{"formula": "tetragonal CaNiBN", "sg": "P4/nmm", "xc": "DFT-PBEsol", "remark": "without LO-TO splitting", "top zone-centre optical mode [cm⁻¹]": 1249}
{"formula": "tetragonal Nb3Mo4Cu intermetallic", "sg": "I4/mmm", "xc": "hybrid DFT (HSE06)", "remark": "without LO-TO splitting", "top zone-centre optical mode [cm⁻¹]": 257}
{"formula": "tetragonal CaLa2YRu intermetallic", "sg": "P4/mmm", "xc": "MACE-MPA-0 (machine-learned potential)", "remark": "without LO-TO splitting", "top zone-centre optical mode [cm⁻¹]": 143}
{"formula": "tetragonal potassium aluminum sulfide KAlS2", "sg": "I-42d", "xc": "DFT-PBEsol", "remark": "without LO-TO splitting", "top zone-centre optical mode [cm⁻¹]": 449}
{"formula": "tetragonal magnesium potassium gallium sulfide Mg2KGaS4", "sg": "I-42m", "case": "on the lattice of Mg2AgGaS4", "xc": "DFT (r2SCAN)", "remark": "without LO-TO splitting", "top zone-centre optical mode [cm⁻¹]": 411}
{"formula": "tetragonal TaPt6Sn intermetallic", "sg": "P4/mmm", "xc": "HISS", "remark": "without LO-TO splitting", "top zone-centre optical mode [cm⁻¹]": 182}
{"formula": "cubic magnesium molybdenum oxide MgMo2O4", "sg": "Fd-3m", "case": "at 3 GPa", "xc": "PET-OMAD-S (machine-learned potential)", "remark": "without LO-TO splitting", "top zone-centre optical mode [cm⁻¹]": 753}
{"formula": "TiTeSe2S2", "sg": "P-1", "case": "on the lattice of HfTeSe2S2", "xc": "r2SCAN+D3(BJ)", "remark": "without LO-TO splitting", "top zone-centre optical mode [cm⁻¹]": 299}
{"formula": "tetragonal Au2HgGeTe4", "sg": "I-42m", "case": "-1% uniaxial strain along [100]", "xc": "DFT-PBEsol", "remark": "without LO-TO splitting", "top zone-centre optical mode [cm⁻¹]": 203}
{"formula": "trigonal CaNi2AgZn2 intermetallic", "sg": "P-3m1", "xc": "MACE-MPA-0 (machine-learned potential)", "remark": "without LO-TO splitting", "top zone-centre optical mode [cm⁻¹]": 190}
{"formula": "monoclinic NiAgCu2 intermetallic", "sg": "P2/m", "xc": "PET-OMat-S (machine-learned potential)", "remark": "without LO-TO splitting", "top zone-centre optical mode [cm⁻¹]": 257}
{"formula": "monoclinic yttrium lutetium boride Y3LuB4", "sg": "Cm", "case": "+1.6% biaxial strain in the (001) plane", "xc": "hybrid DFT (HSE06)", "remark": "without LO-TO splitting", "top zone-centre optical mode [cm⁻¹]": 865}
{"formula": "rhombohedral beryllium zinc selenide Be3Zn2Se5", "sg": "R3m", "case": "on the lattice of Be3Zn2S5", "xc": "DFT (r2SCAN)", "remark": "without LO-TO splitting", "top zone-centre optical mode [cm⁻¹]": 658}
{"formula": "InGaBP3", "sg": "P3m1", "xc": "DFT-PBEsol", "remark": "without LO-TO splitting", "top zone-centre optical mode [cm⁻¹]": 722}
{"formula": "trigonal zinc sulfide ZnS", "sg": "P3m1", "case": "+1% biaxial strain in the (11-20) plane", "xc": "DFT (r2SCAN)", "remark": "without LO-TO splitting", "top zone-centre optical mode [cm⁻¹]": 337, "lab value": "unstrained ZnS (F-43m): highest zone-centre phonon 276.9 cm⁻¹ (inelastic neutron scattering at room temperature)"}
{"formula": "trigonal aluminum boride Al2B", "sg": "P-3m1", "xc": "r2SCAN+D3(BJ)", "remark": "without LO-TO splitting", "top zone-centre optical mode [cm⁻¹]": 624}
{"formula": "triclinic Mg2Cd2SeS3", "sg": "P1", "xc": "DFT-PBEsol", "remark": "without LO-TO splitting", "top zone-centre optical mode [cm⁻¹]": 353}
{"formula": "rhombohedral Al5P3As2", "sg": "R3m", "xc": "PET-OMat-S (machine-learned potential)", "remark": "without LO-TO splitting", "top zone-centre optical mode [cm⁻¹]": 455}
{"formula": "tetragonal SrCo2In2 intermetallic", "sg": "I4/mmm", "xc": "DFT (r2SCAN)", "remark": "without LO-TO splitting", "top zone-centre optical mode [cm⁻¹]": 294}
{"formula": "BeZn4SeTe4", "sg": "Imm2", "xc": "DFT-PBEsol", "remark": "without LO-TO splitting", "top zone-centre optical mode [cm⁻¹]": 449}
{"formula": "Mg5CdZn4Sn2", "sg": "I4/mmm", "case": "+1.6% biaxial strain in the (001) plane", "xc": "DFT-PBEsol", "remark": "without LO-TO splitting", "top zone-centre optical mode [cm⁻¹]": 233}
{"formula": "MgPb2SSe2", "sg": "Cmc21", "case": "on the lattice of MgHg2SSe2", "xc": "PET-MAD-S 1.6 (machine-learned potential)", "remark": "without LO-TO splitting", "top zone-centre optical mode [cm⁻¹]": 441}
{"formula": "rhombohedral Hf2VMo2 intermetallic", "sg": "R-3m", "case": "+1.2% uniaxial strain along [11-20]", "xc": "DFT-PBEsol", "remark": "without LO-TO splitting", "top zone-centre optical mode [cm⁻¹]": 218}
{"formula": "BaCaMg2In2", "sg": "P-3m1", "xc": "PET-OMat-S (machine-learned potential)", "remark": "without LO-TO splitting", "top zone-centre optical mode [cm⁻¹]": 227}